DFT results

fluorite CaF2 | DFT (PBEsol) | calculated lowest direct bandgap 7.51 eV [experiment: smallest direct gap = 11.7 eV (fluorite, single crystal, Γ15-Γ1 interband transition, above exciton peak, reflection spectra)]
MnPSe3 (R-3) | SCAN | calculated band-gap energy 1.65 eV [experiment: optical gap = 2.5 eV]
Sn2P2Se6 (P21/c) | DFT (PBEsol) | a-axis length 6.838 Å | lattice constant b 7.633 Å | c 11.499 Å | lattice angle β 124.95 degrees [experiment: a = 6.81, b = 7.679, c = 11.706 Å (diffraction structure determination, on the paper's own axes)]
layered perovskite RuSr2O4 (I4/mmm) | r²SCAN+rVV10 | single-crystal elastic constant C33 268 GPa | single-crystal elastic constant C44 65.1 GPa | single-crystal elastic constant C66 60.6 GPa [experiment: C33 = 257.2 GPa (tetragonal layered perovskite, single crystal, 4 K, resonant ultrasound spectroscopy), C44 = 69.5 GPa (tetragonal layered perovskite, single crystal, 4 K, resonant ultrasound spectroscopy), C66 = 65.5 GPa (tetragonal layered perovskite, single crystal, 4 K, resonant ultrasound spectroscopy)]
AgBiP2Se6 (R-3), on the r2SCAN+rVV10 structure | r²SCAN0 | calculated band-gap energy 2.88 eV [experiment: band gap = 1.44 eV (single crystal, optical transmission)]
delafossite PdCoO2 (R-3m) | MS2 | single-crystal elastic constant C33 613 GPa | single-crystal elastic constant C44 66.8 GPa | single-crystal elastic constant C66 113 GPa
cubic LaH2 | r²SCAN0 | a-axis length 5.666 Å [experiment: a = 5.666 Å (fluorite, 298 K)]
CuLaOTe (P4/nmm) | B3LYP | a-axis length 4.232 Å | c 9.699 Å [experiment: a = 4.181, c = 9.344 Å]
NiLa3 (Pnma) | PBE0 | a-axis length 7.154 Å | lattice constant b 10.337 Å | c 6.715 Å
cubic PbCsCl3 (Pm-3m) | HSEsol | a-axis length 5.623 Å [experiment: a = 5.605 Å (cubic)]
beta-MnB | rVV10 | average volume per atom 8.4 Å³/atom [experiment: volume = 8.59 Å³/atom (300 K, diffraction)]
Hf2InC MAX phase (P63/mmc) | BLYP | speed of sound for longitudinal waves 4.55 km/s | transverse sound speed cT 2.73 km/s | Debye temp. 340 K [experiment: Debye temperature = 330 K (211 MAX phase, calorimetric)]
zinc blende AlSb | AM05 | transverse optical phonon frequency at the Γ point 310 cm⁻¹ [experiment: zone-centre TO phonon = 39.5 meV (single crystal, 300 K, p-type, infrared reflectivity)]
CdI2-type TiCl2 | revPBE | average volume per atom 29.9 Å³/atom
cubic TaN | HSE06 hybrid DFT | formation energy -0.90 eV/atom [experiment: TaN (hexagonal): formation enthalpy = -251 kJ/mol (298 K)]
La3S4 (I-43d) | r²SCANh | formation energy -2.51 eV/atom [experiment: formation enthalpy = -401 kcal/mol (298 K)]